PBEsol predicts that Au2RbK3P2 (#6) (remark: doubtful) has a static permittivity of 13.4. PBEsol predicts that Zn2GeO4 (I-42d) (at 9 GPa) has a static permittivity of 12.2. Measurements on Zn2GeO4 (R-3) at ambient pressure find a static permittivity of 7.02 (polycrystal, infrared dispersion analysis). r2SCAN gives Pb5SrTe6 (#12) (at 4.5 GPa) (remark: doubtful) a static permittivity of 64.2. PBEsol predicts that ZnSiN2 (#122) ((001) in-plane biaxial strain of +2.4%) has a static permittivity of 10.1. PBEsol gives Al4NP2As (#25) (uniaxial strain ε = +0.5% along [001]) (remark: doubtful) a static permittivity of 12.9. PBEsol gives Ca4BiTe2I (I4/mmm) (remark: doubtful) a static permittivity of 13.9. PBEsol gives Cd3Mg2S4Se (#44) ((001) in-plane biaxial strain of +0.75%) a static permittivity of 8.6. PBEsol gives WMo3O12 (#1) ((001) in-plane biaxial strain of +1.5%) (remark: doubtful) a static permittivity of 19.1. PBEsol gives InLaTe2 (#160) (uniaxial strain ε = +1% along [11-20]) (remark: doubtful) a static permittivity of 27.2. r2SCAN gives LuNaPo2 (#166) (uniaxial strain ε = +1.6% along [11-20]) a static permittivity of 15.8. PBEsol predicts that GaMoO4F (P4/nmm) has a static permittivity of 9.4. r2SCAN predicts that hexagonal GaP ((11-20) in-plane biaxial strain of +1%) has a static permittivity of 11.3. In the lab, unstrained GaP (cubic, F-43m) shows a static permittivity of 11.11. N12 gives AlAgSiS4 (#82) ((001) in-plane biaxial strain of -0.5%) a static permittivity of 7.5. PBEsol predicts that ZrIn2MgN4 (#121) has a static permittivity of 11.9. r2SCAN gives SrRbCO3F (#187) a static permittivity of 6.9. PBEsol predicts that SrRaSeTe (#160) has a static permittivity of 12.7. PBEsol predicts that AlZn2LiSe4 (#121) has a static permittivity of 8.9. PBEsol gives Al2AgLiSe3Te (#1) a static permittivity of 8.8. r2SCAN gives β-Si3N4 (shear strain of +1.12% between the [0001] and [1-100] directions) a static permittivity of 7.7. As measured, unstrained Si3N4 (P63/m) has a static permittivity of 7.9 (ceramic, hot-pressed, at 10 GHz). r2SCAN predicts that InPS2Se2 (#1) has a static permittivity of 9.0. r2SCAN predicts that Hg2Li2RbCsTe4 (#35) has a static permittivity of 10.0. r2SCAN gives Ga3BP4 (#160) (uniaxial strain ε = -2% along [0001]) (remark: doubtful) a static permittivity of 11.0. PBEsol predicts that SrH2PbO2Cl2 (Cm) has a static permittivity of 14.0. PBEsol predicts that Mg2SrBa3As4 (#8) (remark: doubtful) has a static permittivity of 17.1.